Calculated properties

MnFe2Co3 (P2/m) by PBEsol → mean atomic volume 10.1 A^3/atom
TiNiSi2 (P4/nmm) by HSE06 → electronic DOS in a window of about ±0.2 eV centered on the Fermi energy 0.409 states/eV per atom
CuInTe2 (Cm) by PBEsol → electronic DOS in a window of about ±0.4 eV centered on the Fermi energy 0.151 states/eV per atom, maximum zone-centre vibrational frequency of the computational cell 188.7 cm⁻¹
HfZrSnC (P-3m1) by r²SCAN → phonon contribution to the c-axis resistivity at 300 K 32.26 μΩ cm
Cd3N2 (P63/mmc) by PBEsol → mean atomic volume 16.0 A^3/atom
SnGeSe4 (C2), -3% uniaxial strain along [100] by vdW-DF2 → computed band gap 0.60 eV
In2Te5 (I4/m) by r²SCAN → lattice parameter a 8.252 Å, unit cell dimension c 7.423 Å, calculated density 5.700 g cm⁻³, mean distance to the closest neighbouring atom 2.864 Å, shortest bond length from In to its first coordination sphere 2.834 Å, distance from indium to the furthest atom in its first coordination sphere 2.834 Å
chalcopyrite AgGaS2 (I-42d), -3% biaxial strain in the (110) plane by PBEsol → mean atomic volume 20.3 A^3/atom; vs lab value: unstrained AgGaS2 (I-42d): volume = 21.15 Å³/atom (diffraction)
BaZnGa2Al (I-4m2), -2% uniaxial strain along [001] by HSE03+SOC → computed band gap 0.00 eV
BaPt (R-3m) by LAK → mean atomic volume 39.9 A^3/atom; vs lab value: BaPt (P63/mmc): volume = 30.01 Å³/atom (293 K, diffraction)
SrCa3Mg6Ga2 (R3m) by MS-PBEl → mean atomic volume 27.5 A^3/atom
hexagonal BaBr2 by HSE06 → computed band gap 4.85 eV
Sr2Ag2AsPO8 (Amm2) by r2SCAN+D4 → mean high-frequency relative permittivity 3.307, direction-averaged n(0) 1.818
CsKMg2SbAs (Imm2) by HSE06 → mean atomic volume 32.7 A^3/atom
KIn2ClBr2 (I4/mmm) by evGW@r2SCAN → computed lowest direct band-gap energy E_dir 2.961 eV
LaTaN2Se (P4mm) by r²SCAN → reciprocal of the direction-averaged inverse hole effective mass 0.423 m_0